[DFT-r2SCAN] CsK₂AuO₂ (space group Pnnm, orthorhombic): computed band gap E_g = 2.11 eV
[DFT-r2SCAN] calcium metaborate (space group P2₁/c, monoclinic): cell volume per atom = 9.0 Å3/atom [experiment: CaB2O4 (Pccn): volume 10.35 Å³/atom (diffraction)]
[DFT-r2SCAN] NdMn4Al8 (space group I4/mmm): cell volume per atom = 15.9 Å3/atom
[DFT-r2SCAN] Y₂RhPd (space group Fm3̄m, cubic): shear modulus of elasticity = 34 GPa, Young modulus = 93 GPa
[r2SCAN+rVV10] Mn₂ScO₅(OH) (space group Cm, monoclinic): total magnetic moment per atom = 0.00 μ_B/atom
[r2SCAN+rVV10] Zr₂TeBr₆ (space group C2/m, monoclinic): total magnetic moment per atom = 0.00 μ_B/atom
[DFT-r2SCAN] Cs₄RaU₃O₁₂ (space group Im3̄, cubic): mass density = 7.32 g/cc, formation energy with respect to competing phases = 48 meV atom⁻¹, cohesive energy E_c = 5.69 eV per atom
[DFT-r2SCAN] CsKNi2F6 (space group P4/mmm): computed band gap E_g = 3.17 eV
[DFT-HSE06] TlSbO3 (space group P-31m): computed direct band gap = 3.72 eV
[DFT-HSE06] K₃BP₂ (space group P4₂/mnm, tetragonal): computed direct band gap = 2.44 eV
[DFT-HSE06] CuPd₂F₆ (space group P2₁/c, monoclinic): computed band gap E_g = 3.22 eV
[DFT-PBE] antimony (space group I4/mcm, tetragonal): total magnetic moment per atom = 0.00 μ_B/atom